{"formula": "cubic BaFeO3", "case": "uniaxial strain ε = -1.2% along [001]", "xc": "r²SCAN+SOC", "net magnetization [Bohr magnetons per atom]": 0.80, "experimental value": "unstrained BaFeO3 (cubic perovskite, Pm-3m): saturation moment per atom 0.7 μB (powder, in a saturating field, magnetisation)"}
{"formula": "trigonal magnesium hexafluorostannate (MgSnF6)", "sg": "P-31c", "xc": "SevenNet-0 (machine-learned potential)", "incompressibility [GPa]": 29}
{"formula": "tetragonal CoNi4", "sg": "I4/m", "xc": "r2SCAN meta-GGA", "ΔH_f [eV atom⁻¹]": 0.00}
{"formula": "AlSCl", "sg": "R3m", "xc": "DFT-LDA", "single-crystal elastic constant C33 [GPa]": 40.63, "single-crystal elastic constant C44 [GPa]": 8.18, "ν (Hill average)": 0.269}
{"formula": "SrAu2Zn2", "sg": "P4/nmm", "xc": "TPSS", "near-Fermi-level density of states (DOS, window half-width ≈ 0.2 eV) [states/eV per atom]": 0.452}
{"formula": "orthorhombic TiNbRh6In4", "sg": "Pmmm", "xc": "r2SCAN meta-GGA", "volume per atom [Å3/atom]": 16.2}
{"formula": "La5Bi4As", "sg": "Immm", "xc": "SevenNet-0 (machine-learned potential)", "incompressibility [GPa]": 50}
{"formula": "monoclinic Fe5Si", "sg": "C2/m", "case": "ferromagnetic", "xc": "DFT (PBEsol)", "ΔH_f [eV atom⁻¹]": -0.20}
{"formula": "tetragonal Cs2RbVOF5", "sg": "I4mm", "xc": "r2SCAN meta-GGA", "theoretical band gap [eV]": 1.70}
{"formula": "tetragonal ScPt2Ga7", "sg": "I4/mmm", "case": "-2.4% (110) biaxial strain", "xc": "DFT (PBEsol)", "near-Fermi-level density of states (DOS, window half-width ≈ 0.2 eV) [states/eV per atom]": 0.289, "direction-averaged in-plane stress σ_ip (positive for tension) [GPa]": -3.356}
{"formula": "tetragonal bismuth oxyselenide (Bi2O2Se)", "sg": "I4/mmm", "case": "uniaxial [100] strain of +1.5%, laterally clamped", "xc": "r2SCAN meta-GGA", "orientationally averaged effective hole mass (harmonic average) [m0]": 0.515, "energy relative to the unstrained structure [meV atom⁻¹]": 2.190, "uniaxial stress (+ tensile, − compressive) [GPa]": 2.458, "experimental value": "unstrained Bi2O2Se (I4/mmm): hole mass 0.3 m_e (single crystal, transverse, ARPES)"}
{"formula": "Ti2ZnRh5", "sg": "I4/mmm", "xc": "PET-OMAD-S (machine-learned potential)", "volume per atom [Å3/atom]": 13.7}
{"formula": "trigonal HfMn3Zn8", "sg": "P3m1", "xc": "r2SCAN meta-GGA", "net magnetization [Bohr magnetons per atom]": 0.83}
{"formula": "cinnabar (mercuric sulfide)", "case": "+1.5% (11-20) biaxial strain", "xc": "r²SCAN+D3(BJ)", "volume per atom [Å3/atom]": 24.6, "experimental value": "unstrained HgS (P3221): volume 23.55 Å³/atom (diffraction)"}
{"formula": "DyAgSe2", "sg": "R-3m", "xc": "MACE-MPA-0 (machine-learned potential)", "ΔH_f [eV atom⁻¹]": -1.18}
{"formula": "monoclinic In2SnGeTe4", "sg": "P2/m", "xc": "HSE06 hybrid DFT", "theoretical band gap [eV]": 0.00}
{"formula": "Li3NbS2Se2", "sg": "Cmm2", "case": "+1.6% biaxial strain in the (100) plane", "xc": "HSE06 hybrid DFT", "maximum first-shell Nb–neighbour separation r_max [angstrom]": 2.388}
{"formula": "cubic silicon ditelluride (SiTe2)", "sg": "Pa-3", "case": "uniaxial [111] strain of +1.6%, laterally clamped", "xc": "optB86b-vdW", "theoretical band gap [eV]": 0.00}
{"formula": "monoclinic Pd4In3Sn2", "sg": "C2/m", "xc": "PET-OMat-S (machine-learned potential)", "volume per atom [Å3/atom]": 20.9}
{"formula": "YNi2Zn", "sg": "Pmma", "xc": "DFT-LDA", "remark": "doubtful: it includes the strain energy of another functional's geometry", "ΔH_f [eV atom⁻¹]": -0.42}
{"formula": "Ti2C", "sg": "P-3m1", "xc": "MS1", "near-Fermi-level density of states (DOS, window half-width ≈ 0.2 eV) [states/eV per atom]": 0.718, "average Fermi velocity [10⁵ m/s]": 2.690}
{"formula": "tetragonal La2Zn5Al3", "sg": "P-4m2", "case": "pressurized to 1.5 GPa", "xc": "optB88-vdW", "remark": "doubtful", "near-Fermi-level density of states (DOS, window half-width ≈ 0.2 eV) [states/eV per atom]": 0.398}
{"formula": "trigonal MoSiO2", "sg": "P3m1", "xc": "RPA@r²SCAN", "ΔH_f [eV atom⁻¹]": -1.20}
{"formula": "tetragonal Rb4KNaLi2Te4", "sg": "I-42m", "xc": "PET-OMat-S (machine-learned potential)", "ΔH_f [eV atom⁻¹]": -0.99}